We ran DFT (PBE) on InIO$_{3}$ (space group P6$_{3}$) (remark: doubtful) and found that its near-Fermi-level density of states (DOS, window half-width ≈ 0.2 eV) is 0.356 states/eV per atom. We ran rev-vdW-DF2 on Ge$_{2}$BiSb$_{3}$Te$_{8}$ (space group Pm) (remark: doubtful: the gap is so narrow that the bands may be inverted) and found that its electron effective mass m* is 0.12 m0. When SnPbGe$_{2}$ (space group Pmm2) (+4.5% shear deformation between [010] and [100]) is calculated with DFT (PBEsol), the mean nearest-neighbour distance is 2.616 Å, the shortest Pb–neighbor distance in the first coordination shell is 2.722 Å and the longest Pb–X distance (X = first-shell neighbor) is 2.868 Å. We ran DFT (PBE) on cubic BaZrO$_{3}$ (space group Pm$\bar{3}$m) (-2.4% [110] uniaxial strain, lateral dimensions fixed) and found that its electron effective mass m* is 0.48 m0. When CaTiB$_{4}$C$_{4}$ (space group P4/m) (-1% equibiaxial strain in (001)) is calculated with DFT (PBEsol), the out-of-plane strain normal to (001) is 0.145 %. We ran DFT (PBEsol) on Ag$_{2}$SnBr$_{6}$ (space group Fm$\bar{3}$m) (at the lattice parameters of K$_{2}$SnBr$_{6}$) and found that its calculated energy band gap is 0.81 eV. When BiSb$_{3}$Se$_{2}$Te$_{4}$ (space group R3m) is calculated with PBE+D3(BJ), the heat of formation is -0.20 eV/atom. We ran DFT (r2SCAN) on Sn$_{3}$SiO$_{8}$ (space group C2/m) (+0.5% equibiaxial strain in (001)) and found that its calculated E$_{g}$^dir is 2.045 eV. When CsI (space group Pm$\bar{3}$m) (at the lattice parameters of TlI) is calculated with GW (G0W0@PBE), the calculated E$_{g}$^dir is 5.601 eV. When CsI (B2 (CsCl type), Pm-3m) is measured, the band gap is 6.4 eV (at zero pressure). When high quartz (SiO$_{2}$) (+1.5% uniaxial deformation along [1$\bar{1}$00]) is calculated with DFT (PBE), the calculated energy band gap is 5.51 eV. Experiment gives unstrained SiO2 (phase not stated) a band gap of 9.0 eV (indirect). When AlB$_{2}$P$_{2}$As (space group Imm2) (-3% uniaxial deformation along [010]) is calculated with DFT (PBEsol), the longest P–X distance (X = first-shell neighbor) is 2.020 Å and the mean lateral strain ε$_{lat}$ is 0.482 %. We ran PBE+D3 on K$_{2}$IBr (space group P4/mmm) and found that its heat of formation is -1.87 eV/atom. We ran MACE-MPA-0 (machine-learned potential) on Pd3Pb2Se2 (space group R-3m) and found that its atomic volume is 22.2 Å3/atom. When CuPt-ordered In$_{2}$AsSb (space group R3m) is calculated with PBE+D3 (remark: without LO-TO splitting), the highest-frequency Γ mode without LO–TO splitting is 201 1/cm. When Cs$_{2}$Tl$_{2}$BrCl$_{5}$ (space group I4mm) is calculated with PET-OMAD-S (machine-learned potential) (remark: without LO-TO splitting), the highest-frequency Γ mode without LO–TO splitting is 215 1/cm. When SnO$_{2}$ (space group C2/c) is calculated with DFT (PBEsol), the mean bond length between the Sn site and its 4 nearest neighbours is 2.004 Å. We ran DFT (LDA) on SnReS2Se2 (space group P3m1) (-2% biaxial strain in the (0001) plane) and found that its near-Fermi-level density of states (DOS, window half-width ≈ 0.4 eV) is 0.507 states/eV per atom. When In$_{3}$AlN$_{4}$ (space group P3m1) is calculated with GFN1-xTB (tight binding), the bulk elastic modulus is 80 GPa. We ran DFT (PBE) on PdNi$_{2}$ (space group Immm) (ferromagnetic (010) sheets with alternating magnetization) and found that its largest atomic spin magnetic moment is 0.356 μ_B and its energy with respect to the ferromagnetically initialized state is 69.66 meV per Ni atom. We ran DFT (PBEsol) on Zn2Te3O8 (space group C2/c) (+2% biaxial strain in the (001) plane) and found that its atomic volume is 14.9 Å3/atom. As measured, unstrained Zn2Te3O8 (C2/c) has a volume of 14.82 Å³/atom (diffraction). When SnSi2S (space group Cm) (at 1.5 GPa) is calculated with rev-vdW-DF2, the near-Fermi-level density of states (DOS, window half-width ≈ 0.4 eV) is 0.296 states/eV per atom. We ran DFT (LDA) on PbGe$_{3}$ (space group R3m) (remark: without LO-TO splitting) and found that its highest-frequency Γ mode without LO–TO splitting is 260 1/cm. We ran DFT (LDA) on HfSSe (space group P3m1) and found that its heat of formation is -1.52 eV/atom. When Na$_{2}$H$_{8}$AsPO$_{10}$ (space group Pm) (P = 6 GPa) is calculated with DFT (PBEsol), the atomic volume is 8.7 Å3/atom. We ran PBE+D3(BJ) on Sr$_{2}$FeO$_{2}$Br$_{2}$ (space group I4/mmm) and found that its heat of formation is -2.17 eV/atom. When Hf$_{2}$Zr$_{2}$TiN$_{5}$ (space group I4mm) (+3.6% shear deformation between [001] and [110]) is calculated with DFT (LDA), the near-Fermi-level density of states (DOS, window half-width ≈ 0.2 eV) is 0.350 states/eV per atom, the strain energy per atom is 5.573 meV atom⁻¹ and the shearing stress is 4.689 GPa. When K$_{2}$TaSbO$_{6}$ (space group P4/mmm) (P = 10 GPa) is calculated with SevenNet-0 (machine-learned potential), the atomic volume is 12.4 Å3/atom. When a sheet of HfZrSiGeTe8 (on the lattice of HfTiSiGeTe8) is calculated with DFT (PBEsol), the EA is 3.93 eV. We ran DFT (PBE) on ZrCr$_{3}$N$_{4}$ (space group Cmmm) and found that its mass density is 6.383 g/cm3, its mean nearest-neighbour distance is 2.105 Å, its length of lattice vector a is 5.995 Å, its unit cell dimension b is 8.555 Å, its c-axis length is 3.076 Å and its mean bond length between the Cr site and its 6 nearest neighbours is 2.122 Å. We ran MACE-MPA-0 (machine-learned potential) on Al$_{4}$Sb$_{3}$P (space group P$\bar{4}$3m) and found that its heat of formation is -0.24 eV/atom. We ran LAK on Ti$_{2}$C (space group Fd$\bar{3}$m) and found that its near-Fermi-level density of states (DOS, window half-width ≈ 0.4 eV) is 0.473 states/eV per atom. We ran DFT (r2SCAN) on NaPb (space group P4/mmm) and found that its near-Fermi-level density of states (DOS, window half-width ≈ 0.2 eV) is 0.440 states/eV per atom and its average Fermi velocity is 10.69 10⁵ m/s.